DFT results

HSEsol gives GdVO4 (gadolinium vanadate) in I41/amd a theoretical least direct gap of 4.62 eV. PBE+D3 gives Bi2ZnB2O7 (bismuth zinc oxyborate) in Pba2 a static dielectric constant of 20.6. When Bi2ZnB2O7 (Pba2) is measured, the static permittivity is 18.3 (orthorhombic, single crystal, 298 K, component eps33, constant stress). HSEsol gives InBr3 (indium(III) bromide) in C2/m a theoretical least direct gap of 4.02 eV. an optimally tuned hybrid gives Na2Ti3O7 (sodium trititanate) in P21/m (on the r2SCAN structure) a theoretical least direct gap of 5.61 eV. In the lab, it shows an optical gap of 3.7 eV (pristine, undoped, UV-vis diffuse reflectance). PBE0 predicts that Li3BO3 (lithium orthoborate) in P21/c has a static dielectric constant of 6.8. In the lab, Li3BO3 (P21/c) shows a static permittivity of 5 (ceramic, microwave frequency). PBEsol gives Bi2O5Sr2 in Pnma a formation energy of -2.01 eV per atom. r2SCAN+rVV10 gives HI3O9Sr in P21/c a cohesive energy of 3.42 eV per atom. HISS gives Cs3Cu2I5 in Pnma (on the r2SCAN+rVV10 structure) a theoretical band gap of 4.33 eV. In the lab, it shows an optical gap of 4.1 eV (300 K, lowest peak of the photoluminescence excitation spectrum). B3LYP predicts that tetragonal BiOCl in P4/nmm (remark: it relaxed far from the starting structure) has a formation energy of -1.24 eV per atom. Measurements on it find a formation enthalpy of -366.9 kJ/mol (tetragonal, 298 K). HSEsol predicts that Mn2Mo3O8 in P63mc has a theoretical band gap of 2.51 eV. r2SCAN+rVV10 gives alpha-tin monosulfide in Pnma a lattice constant a of 11.177 Å, a lattice constant b of 3.956 Å and a lattice constant c of 4.444 Å. As measured, it has a = 11.201, b = 3.988, c = 4.332 Å (powder XRD, on the paper's own axes). B3LYP predicts that Fe2SiO4 (iron orthosilicate) in Pnma has a volume of 11.3 Å³ per atom. Experiment gives Fe2SiO4 (Pnma) a volume of 10.96 Å³/atom (296 K, diffraction). revPBE+D3 predicts that rock-salt SrS in Fm-3m has a TO phonon at Γ of 190 cm⁻¹. When it is measured, the zone-centre TO phonon is 194 cm⁻¹ (NaCl type). HSE06 predicts that NaCl (sodium chloride) has a theoretical least direct gap of 6.45 eV. As measured, it has a band gap of 8.5 eV (rock-salt, approximate). rVV10 predicts that Mn3O8Ta2 in I41/a has a lattice constant a of 11.343 Å and a lattice constant c of 9.887 Å. Experiment gives it a = 11.273 Å (tetragonal anion-deficient fluorite-related, 300 K, powder neutron diffraction). PBE+D3 gives L12 Rh3Zr in Pm-3m an elastic constant C33 of 347 GPa, an elastic constant C44 of 160 GPa and an elastic constant C66 of 160 GPa. HSE06 with spin-orbit coupling gives Bi2Cl8Hg3S2 in C2/m (on the r2SCAN+rVV10 structure) a theoretical least direct gap of 3.37 eV. As measured, Bi2Cl8Hg3S2 (C2/m) has a band gap of 3.26 eV (optical measurement). r2SCAN+rVV10 predicts that GdPd3 in Pm-3m has a volume of 17.1 Å³ per atom. Experiment gives GdPd3 (Pm-3m) a volume of 16.98 Å³/atom (diffraction). HSEsol predicts that rock-salt SmTe in Fm-3m (4f electrons in the valence) has a volume of 35.1 Å³ per atom. LAK gives grossite (calcium dialuminate) a formation energy of -3.33 eV per atom. As measured, it has a formation enthalpy of -4007 kJ/mol (298 K, alkali borate solution calorimetry at 1063 K). r2SCAN+D3 predicts that Ni3S2 in R32 has a longitudinal speed of sound of 6.09 km/s, a transverse speed of sound of 3.22 km/s and a Debye temperature of 455 K. vdW-DF2 gives CuCrO2 (cuprous chromite) in R-3m (remark: without LO-TO splitting) a highest zone-center phonon of 624 cm⁻¹. In experiments on it, the highest zone-centre phonon is 703 cm⁻¹ (3-layer polytype, powder, Raman). PBE predicts that CuSO4 (copper sulfate) in Pnma has a lattice constant a of 8.434 Å, a lattice constant b of 6.842 Å and a lattice constant c of 5.068 Å. When it is measured, a = 8.409, b = 6.709, c = 4.833 Å (diffraction, on the paper's own axes). MACE-MPA-0 (a learned potential that was trained on PBE), at its own relaxed structure and not DFT's gives half-Heusler HfPdSn a volume of 21.5 Å³ per atom. When it is measured, the volume is 20.83 Å³/atom (diffraction).